Task: estimate the BEEF-vdW result for D022 TaPt3 [I4/mmm].
Answer: V/N 16.1 Å^3/atom
Measurements on TaPt3 (Pmmn) find a volume of 15.39 Å³/atom (diffraction).

Task: estimate the MACE-MPA-0 (machine-learned potential) result for TaTiGe2Si2 [C2/m].
Answer: V/N 15.4 Å^3/atom

Q: What does PBEsol give for L21 VCo2Ga?
A: The V/N is 11.5 Å^3/atom.
Experimentally, it has a volume of 12.08 Å³/atom (diffraction).

Task: estimate the GFN1-xTB (tight binding) result for In2GaAlP4 [P3m1].
Answer: V/N 24.0 Å^3/atom

Q: What does PBEsol give for Fe5Ni [P4/mmm] (remark: not the ground state)?
A: The V/N is 11.0 Å^3/atom.

Task: estimate the r²SCAN result for LaBiO4 [I41/a].
Answer: V/N 15.0 Å^3/atom

Q: What does LDA give for ordered Sr0.5Ca0.5O2 [C2] ((001) biaxial strain, ε = +1.5%)?
A: The V/N is 13.3 Å^3/atom.

Task: estimate the HSE06 result for TiCo2Al2 [I4/mmm] (pressure: 6 GPa) (remark: doubtful: it relaxed to a cell whose proportions differ from the given one's by over 8%).
Answer: V/N 13.3 Å^3/atom